Calculated properties

Crystal & Symmetry & Method & Atomic volume [Å3/atom] & experiment \\
\hline
AlGaAg$_{2}$Se$_{4}$ & I$\bar{4}$, no. 82 & HSE06+D3 & 24 & - \\
CaZn2O3 & Immm & r2SCAN meta-GGA & 12 & - \\
IrGe & Pnma, no. 62 & r2SCAN meta-GGA & 16 & volume = 15.37 Å³/atom (diffraction) \\
SrNdNi2Ge4 & Amm2 & r2SCAN meta-GGA & 19 & - \\
BeZnSe$_{2}$ & I$\bar{4}$2d, no. 122 & r2SCAN meta-GGA & 20 & - \\
NbTa$_{2}$Se$_{2}$S$_{4}$ & Cmcm, no. 63 & vdW-DF3-opt2 & 20 & - \\
AlCdSbS & R3m, no. 160 & r2SCAN meta-GGA & 27 & - \\
beryllia (BeO) & Pm$\bar{3}$n, no. 223 & r2SCAN+rVV10 & 8 & BeO (P63mc): volume = 6.90 Å³/atom (diffraction) \\
MoW$_{7}$ & Im$\bar{3}$m, no. 229 & r2SCAN meta-GGA & 16 & - \\
K2NiF4-type CrSr$_{2}$O$_{4}$ & - & r2SCAN meta-GGA & 13 & CrSr2O4 (Pna21): volume = 14.80 Å³/atom (diffraction) \\
Sc$_{5}$SiTe$_{4}$ & R$\bar{3}$m, no. 166 & r2SCAN+rVV10 & 24 & - \\
Ru$_{2}$Y$_{5}$O$_{12}$ & C2/m, no. 12 & r2SCAN meta-GGA & 13 & - \\
RhNiP & P4/nmm, no. 129 & r2SCAN meta-GGA & 12 & - \\
Sn$_{2}$NiZr$_{6}$ & P$\bar{6}$2m, no. 189 & r2SCAN meta-GGA & 22 & - \\
GaZrAu$_{2}$ & Fm$\bar{3}$m, no. 225 & r2SCAN meta-GGA & 18 & - \\
VBaTlO$_{4}$ & Pnma, no. 62 & r2SCAN+rVV10 & 17 & volume = 17.25 Å³/atom (diffraction) \\